* orthorhombic Mg₂ZnSe₂S (space group Cmc2₁, #36): r2SCAN calculated E_gap 3.13 eV
* ScAg2Cd (space group Fm-3m): r2SCAN D_calc 8.20 g/cm³, energy above the convex hull of competing phases -4 meV/atom, cohesive energy E_c 2.95 eV per atom, density of states at the Fermi energy 0.62 per eV per atom
* trigonal W₂C (space group P-31m, #162): r2SCAN modulus of rigidity 175 GPa, Young's modulus (Y) 451 GPa; vs measured: Young's modulus = 444 GPa (polycrystal, extrapolated to zero porosity from the density dependence)
* monoclinic Li₃Cu₂O₄ (space group C2/m, #12): r2SCAN atomic volume 9.7 Å³ per atom; vs measured: volume = 9.74 Å³/atom (diffraction)
* orthorhombic Ti₂Rh₅Al(041) (space group Pbam, #55): r2SCAN E_vac − E_F 4.79 eV
* orthorhombic VOCl (space group Pmmn, #59): r2SCAN+U+rVV10 K_0 45 GPa
* BaCa3Ti4O12 (space group P4/mmm): r2SCAN+U D_calc 4.51 g/cm³, energy above the convex hull of competing phases 57 meV/atom
* PbAs2O6 (space group P-31m): r2SCAN+rVV10 formation energy -1.45 eV per atom
* HgMn15O4F24 (space group Cm): r2SCAN+U highest magnetic moment on any atom 4.24 Bohr magnetons, magnetization 0.00 T, energetic preference for ferromagnetism over the lowest-lying alternative ordering -22.4 meV per magnetic atom
* Na2LiAlF6 (space group P21/c): r2SCAN+rVV10 formation energy -3.47 eV per atom
* tetragonal Mg₂HgCdS₄ (space group I-42m, #121): r2SCAN+rVV10 formation energy -1.06 eV per atom
* monoclinic Ag₂TeSe₃ (space group Cc, #9): r2SCAN+rVV10 K_0 26 GPa